| compound | space group | method | remark | E$_{form}$ [eV/atom] | measured |
|---|---|---|---|---|---|
| C15 SmRh$_2$ | - | HSE06+D3 | - | -0.9 | formation enthalpy = -197 kJ/mol (by direct synthesis calorimetry) |
| Na$_2$W$_2$O$_7$ | Cmce | PBE+D3 | D3 may have made this false | -2.2 | formation enthalpy = -2485 kJ/mol |
| Fe$_2$B$_2$O$_5$ | P$\bar{1}$ | DFT-HSE06 | - | -2.1 | - |
| cubic double perovskite Ba$_2$MgWO$_6$ | - | r2SCAN+rVV10, corrected for spin-orbit coupling | - | -3.1 | - |
| Gd$_2$CuO$_4$ | I4/mmm | r2SCANh | - | -2.9 | - |
| MoPt | Pmma | r2SCAN+D4 | - | -0.4 | - |
| cubic TiH$_2$ | - | PBE+D3 | - | -0.6 | formation enthalpy = -140 kJ/mol |
| ZrSe$_3$ | P2$_1$/m | r2SCANh | - | -1.3 | - |
| CaCuP$_2$O$_7$ | P2$_1$/c | B3LYP | - | -2.4 | - |
| chalcostibite CuSbS$_2$ | - | DFT-r2SCAN | - | -0.3 | formation enthalpy = -126.9 kJ/mol (powder, 298 K, EMF with a Cu+ solid electrolyte) |
| PrPt | Pnma | MACE-MPA-0 (a learned potential that was trained on PBE), at its own relaxed structure and not DFT's | - | -1.1 | PrPt (Cmcm): formation enthalpy = -1.072 eV/atom (298 K, high temperature calorimetry) |
| spinel Sn$_3$N$_4$ | Fd$\bar{3}$m | DFT-PBE | - | 0.3 | - |
| Tl$_2$Te$_3$ | Cc | r2SCAN+D4 | - | -0.2 | Tl2Te3 (C2/c): formation enthalpy = -90.2 kJ/mol (at 298 K, by electromotive force measurements) |
| SrTa2O6 | Pnma | revPBE | - | -2.9 | - |
| C15 ZrCr2 | Fd-3m | vdW-DF3-opt2 | - | 0.0 | - |
| CuHg(SeO3)2 | P21/c | optB88-vdW | - | -0.8 | - |
| delafossite CuInO$_2$ | R$\bar{3}$m | DFT-HSE06 | - | -1.2 | - |
| monoclinic ZrO$_2$ | P2$_1$/c | revTPSS | - | -3.5 | formation enthalpy = -263.1 kcal/mol (monoclinic, 298 K) |
| NbRh3 | Pm-3m | PBE0 | - | -0.7 | - |
| Ni3Sn-type LaAl$_3$ | - | r2SCAN+rVV10 | - | -0.5 | formation enthalpy = -176 kJ/mol (powder, direct calorimetry) |
| L12 ScAl$_3$ | - | PBE+D3 | - | -0.5 | formation enthalpy = -174 kJ/mol (L12 ordered cubic, 300 K) |
| Cr$_3$Ir | Pm$\bar{3}$n | PBE+D3 | - | -0.1 | - |
| L12 ZrRh$_3$ | Pm$\bar{3}$m | BEEF-vdW | - | -0.7 | - |
| Zn$_2$SiO$_4$-I | - | DFT-r2SCAN | - | -2.3 | formation enthalpy = -1636.7 kJ/mol, or -2.4233 eV/atom (298 K) |